{"compound": "barium copper germanide BaCuGe3", "space_group": "I4mm", "system": "La_Ba, 1 in every 5 substituted", "method": "HSE06", "remark": "doubtful", "energy of substitution [eV]": -0.46}
{"compound": "Ta3Nb4CN6", "space_group": "I4mm", "method": "PBEsol", "electronic DOS in a window of about ±0.4 eV centered on the Fermi energy [states/eV per atom]": 0.406}
{"compound": "Mg3Zn8Ga", "space_group": "Cm", "system": "neutral Zn vacancy (site 2 of 6), 36-atom cell", "method": "r²SCAN+D3(BJ)-ATM", "electronic DOS in a window of about ±0.4 eV centered on the Fermi energy [states/eV per atom]": 0.274}
{"compound": "Hf-Cr-Pt compound HfCrPt6", "space_group": "P4/mmm", "method": "PBEsol", "electronic DOS in a window of about ±0.4 eV centered on the Fermi energy [states/eV per atom]": 0.860, "near-E_F spin polarization [%]": 54.12, "largest local spin magnetic moment μ_spin [μ_B]": 2.976}
{"compound": "GaAlSeS", "space_group": "P3m1", "system": "free-standing 2D crystal, 1-layer-thick film", "method": "rVV10", "computed E_g [eV]": 2.07}
{"compound": "Au-Al compound Au2Al", "space_group": "Pnma", "system": "(001) face, 17.7 Å thick film", "method": "HSE06", "electronic DOS in a window of about ±0.2 eV centered on the Fermi energy [states/eV per atom]": 0.245}
{"compound": "Hf2RuSi2", "space_group": "C2/m", "system": "neutral Hf vacancy (15-fold site), 30-atom cell", "method": "r2SCAN", "electronic DOS in a window of about ±0.4 eV centered on the Fermi energy [states/eV per atom]": 0.467}
{"compound": "Ga8P7As", "space_group": "Fmm2", "method": "LDA", "computed widest DOS gap near the Fermi level E_F [eV]": 1.379, "computed ε(lowest unoccupied) − ε(highest occupied) [eV]": 1.379}
{"compound": "ytterbium iron germanide YbFe2Ge2", "space_group": "I4/mmm", "system": "(100) face, 3.9 Å thick film", "method": "r2SCAN", "E_vac − E_F [eV]": 4.30}
{"compound": "MoSi2-type Ti2Pd(101) slab", "system": "14.7 Å thick film", "method": "AM05", "remark": "doubtful: it includes the strain energy of another functional's geometry", "surface energy [J m-2]": 2.37}
{"compound": "hafnium zirconium niobium telluride HfZr2NbTe8", "space_group": "P-1", "system": "neutral V_Te (site 2 of 4), 24-atom simulation cell", "method": "r2SCAN", "electronic DOS in a window of about ±0.4 eV centered on the Fermi energy [states/eV per atom]": 0.391}
{"compound": "Lu-Y-Fe-Co compound LuY2Fe3Co6", "space_group": "R-3m", "method": "SevenNet-0 (machine-learned potential)", "Voigt–Reuss–Hill shear modulus [GPa]": 31.79, "Young's modulus (Voigt–Reuss–Hill average) [GPa]": 85.93, "elastic stiffness c11 [GPa]": 139.6, "elastic stiffness c12 [GPa]": 73.18, "elastic stiffness c13 [GPa]": 73.18, "elastic stiffness c33 [GPa]": 151.3}
{"compound": "GaGe2Bi", "space_group": "I-42d", "method": "r²SCAN+SOC", "formation enthalpy [eV/atom]": 0.12}
{"compound": "Sc8C2Bi3Pb", "space_group": "Amm2", "method": "r2SCAN", "electronic DOS in a window of about ±0.4 eV centered on the Fermi energy [states/eV per atom]": 0.666, "formation energy referenced to the I4/mmm phases of Sc4CPb2 and Sc4CBi2 [meV atom⁻¹]": -3.391}
{"compound": "Sr2Ir3CuGa4", "space_group": "P-4m2", "system": "Ca substituting for Sr, 25% Ca", "method": "PBEsol", "electronic DOS in a window of about ±0.4 eV centered on the Fermi energy [states/eV per atom]": 0.465}
{"compound": "thorium aluminum carbide Th2Al2C3", "space_group": "Pnnm", "system": "Zr_Th, 1 in every 8 substituted", "method": "AM05", "remark": "doubtful: it includes the strain energy of another functional's geometry", "energy of substitution [eV]": 0.43}
{"compound": "nickel zirconium germanide Ni2ZrGe2", "space_group": "P4/nmm", "system": "(100) face, 5.7 Å thick film", "method": "LDA", "electronic DOS in a window of about ±0.2 eV centered on the Fermi energy [states/eV per atom]": 0.776}
{"compound": "yttrium ruthenium gallium boride YRu2Ga2B", "space_group": "P4/mmm", "system": "Co_Ru, 1 in every 8 substituted", "method": "BLYP", "electronic DOS in a window of about ±0.4 eV centered on the Fermi energy [states/eV per atom]": 0.407}
{"compound": "InGa7TeSe7", "space_group": "P3m1", "system": "Cl_Se (site 3 of 7), 1 in every 21 substituted", "method": "LDA", "remark": "doubtful: it includes the strain energy of another functional's geometry", "energy of substitution [eV]": 0.45}
{"compound": "barium mercury antimonide Ba2HgSb2", "space_group": "Cmc21", "system": "(100) face, 7.3 Å thick film", "method": "r²SCAN+SOC", "remark": "doubtful: it includes the strain energy of another functional's geometry", "surface energy [J m-2]": 0.57}
{"compound": "Sr-Au compound SrAu3", "space_group": "R-3m", "system": "(11-20) face, 4.7 Å thick film", "method": "PBEsol", "electronic DOS in a window of about ±0.2 eV centered on the Fermi energy [states/eV per atom]": 0.303}
{"compound": "BaLaNiRuO6", "space_group": "I-4", "system": "Ga_Ru, 1 in every 4 substituted", "method": "PBEsol+DMFT", "long-time d-shell moment in the paramagnet (maximum over sites) [μ_B]": 2.402, "maximum instantaneous local moment of a d shell [μ_B]": 2.711}
{"compound": "Hf-Zr-Mo-Zn compound HfZrMoZn", "space_group": "P4mm", "system": "(110) face, 4.8 Å thick film", "method": "r2SCAN", "surface energy [J m-2]": 1.90}
{"compound": "scandium indium aluminum nitride Sc3In3AlN7", "space_group": "R3m", "system": "Hf_Sc (site 1 of 3), 1 in every 9 substituted", "method": "r²SCAN+SOC", "energy of substitution [eV]": 0.44}
{"compound": "MgCd3AsSe2I", "space_group": "P1", "method": "PBEsol", "effective mass of electrons [m_e]": 0.10}
{"compound": "Ga2Al3As3Sb2(100) slab", "space_group": "I-4m2", "system": "8.3 Å thick film", "method": "LDA", "remark": "doubtful: it includes the strain energy of another functional's geometry", "surface energy [J m-2]": 0.76}
{"compound": "francium sodium hydride FrNaH2", "space_group": "P4/nmm", "system": "(100) face, 4.5 Å thick film", "method": "HSE06", "computed E_g [eV]": 3.63}
{"compound": "diantimony triselenide", "space_group": "P21/m", "method": "HSE06", "computed widest DOS gap near the Fermi level E_F [eV]": 0.526, "computed ε(lowest unoccupied) − ε(highest occupied) [eV]": 0.526, "measured": "Sb2Se3 (orthorhombic, (Sb2Se3)n ribbons along c, Pnma): band gap 1.29 eV (single crystal, 300 K, optical absorption)"}
{"compound": "MnHgSe2", "space_group": "R-3m", "system": "(11-20) surface, 5.0 Å film", "method": "HSE06", "electronic DOS in a window of about ±0.2 eV centered on the Fermi energy [states/eV per atom]": 0.194, "near-E_F spin polarization [%]": 91.43, "largest local spin magnetic moment μ_spin [μ_B]": 4.010}
{"compound": "Au3NbTe4", "space_group": "P-43m", "system": "Se substituting for Te, 1 in 16", "method": "r2SCAN", "energy of substitution [eV]": -0.19}
{"compound": "Ti-Rh-Co compound Ti4Rh3Co", "space_group": "P4/mmm", "system": "substitutional vanadium impurity at the Ti site (13-fold site), 1 in every 16 substituted", "method": "MACE-MPA-0 (machine-learned potential)", "energy of substitution [eV]": 0.93}
{"compound": "zirconium titanium antimonide ZrTiSb2", "space_group": "P21", "system": "neutral V_Zr, 32-atom simulation cell", "method": "r²SCAN+SOC", "electronic DOS in a window of about ±0.4 eV centered on the Fermi energy [states/eV per atom]": 0.590}